* Ti4CN3 in C2/m, +2% biaxial strain in the (010) plane: DFT-PBE density of states within about 0.2 eV of the Fermi energy 0.391 states/eV per atom, strain energy Es 13.44 meV/atom, average in-plane normal stress (+ tensile, − compressive) 10.79 GPa
* rhombohedral dibismuth tritelluride in No. 166: PBE+D3(BJ) formation energy per atom -0.23 eV per atom; vs experimental value: formation enthalpy = -78.24 kJ/mol (298 K)
* cubic Zr3TaC4 in No. 221: PET-OMat-S (machine-learned potential) bulk modulus K 239 GPa
* trigonal ordered Al0.5Ga0.5N in No. 156: DFT-PBEsol Debye temperature from elastic constants 725.9 K
* tetragonal Sr3HfTi2O9 in No. 123: DFT-PBE CBM effective mass 0.65 m_e
* bct elemental tin in No. 139: revPBE density of states within about 0.2 eV of the Fermi energy 0.580 states/eV per atom, mean carrier speed at the Fermi energy 14.40 10⁵ m/s, Voigt–Reuss–Hill shear modulus 10.29 GPa, VRH Young's modulus 28.66 GPa, elastic stiffness constant C11 49.01 GPa, elastic stiffness constant C12 41.04 GPa; vs experimental value: Sn (I41/amd): shear modulus = 20.8 GPa, Young's modulus = 44.3 GPa (298 K)
* triclinic nickel(II) niobate in No. 2, on the lattice of NiV2O6: vdW-DF-C09 magnetic moment per atom 0.22 μB per atom
* trigonal Cd2HgS3 in No. 156, +2% biaxial strain in the (0001) plane: DFT-PBEsol CBM effective mass 0.05 m_e
* hexagonal boron monoarsenide in No. 194, at 3 GPa: GFN1-xTB (tight binding) elastic stiffness constant C44 8.96 GPa, Poisson's ratio from the Hill-averaged bulk and shear moduli 0.287; vs experimental value: BAs (cubic, F-43m) at ambient pressure: Poisson's ratio = 0.22
* cubic La3Al in No. 221: PET-OMat-S (machine-learned potential) longitudinal sound velocity vl (polycrystalline) 3.166 km s⁻¹, polycrystalline transverse sound velocity 1.748 km s⁻¹, Debye temperature from elastic constants 184.9 K; vs experimental value: Debye temperature = 160 K (single crystal, calorimetric, T^3 term of the low-temperature heat capacity in 5 T)
* hexagonal VNbC2 in No. 187, -3% biaxial strain in the (0001) plane, other dimensions held: DFT (LDA) theoretical E_gap 0.00 eV
* MnSiN2 in Pna21, -1% biaxial strain in the (010) plane: DFT-r2SCAN distance from nitrogen to the furthest atom in its first coordination sphere 1.744 Å, relative change in the (010) interplanar spacing 0.852 %
* tetragonal Mn2PdZn in No. 123, +2.4% biaxial strain in the (001) plane, other dimensions held: DFT-PBEsol (remark: not the ground state) density of states within about 0.2 eV of the Fermi energy 0.615 states/eV per atom, mean carrier speed at the Fermi energy 4.746 10⁵ m/s, spin polarization near EF -38.29 %, largest on-site spin moment 3.759 μ_B
* rhombohedral HfNb4C5 in No. 166: vdW-DF-C09 density of states within about 0.2 eV of the Fermi energy 0.257 states/eV per atom
* Sn2GeSi3N8 in C2: PET-OMat-S (machine-learned potential) lowest ω_opt(Γ) (< 0 if imaginary) 120.7 1/cm
* tetragonal Ba2ZrPbO6 in No. 123, on the lattice of Ba2TiPbO6: DFT-PBEsol theoretical E_gap 0.94 eV
* nickel monoxide, isolated sheet, +1% biaxial strain in its plane: DFT-PBE mean nearest-neighbour (NN) spacing 1.934 Å, thickness d from the bottommost to the topmost atom 0.000 Å, minimum first-shell coordination distance d_min of O 1.934 Å, distance from oxygen to the furthest atom in its first coordination sphere 1.934 Å
* trigonal ordered AlP0.5As0.5 in No. 156, +2% biaxial strain in the (0001) plane, other dimensions held: HSE06@PBE theoretical E_gap 2.09 eV
* monoclinic WMo2 in No. 12, +2% biaxial strain in the (001) plane: RPBE density of states within about 0.2 eV of the Fermi energy 0.550 states/eV per atom
* orthorhombic cesium strontium chloride in No. 63, +0.75% biaxial strain in the (100) plane: DFT-PBEsol mh* (harmonic average over directions) 1.701 m_e, strain energy Es 0.063 meV/atom, average in-plane normal stress (+ tensile, − compressive) 0.330 GPa
* Ga2NCl, isolated sheet: DFT-PBE CBM effective mass 0.28 m_e
* epsilon-titanium(II) hydride in No. 139, -1.6% biaxial strain in the (001) plane: DFT-r2SCAN theoretical E_gap 0.00 eV; vs experimental value: unstrained TiH2 (Fm-3m): band gap = 0 eV (metallic, no gap)
* In2TeSe, sheet: HSE06@PBE theoretical E_gap 1.72 eV
* rhombohedral ordered Sn0.1Si0.4Ge0.5 in No. 160: PET-OMat-S (machine-learned potential) V/N 23.4 Å3/atom